As measured, AgGaTe2 (I-42d) has a volume of 29.51 Å³/atom (diffraction). r²SCAN gives silver gallium telluride (AgGaTe2) (Amm2, #38) an average volume per atom of 31 Å3/atom.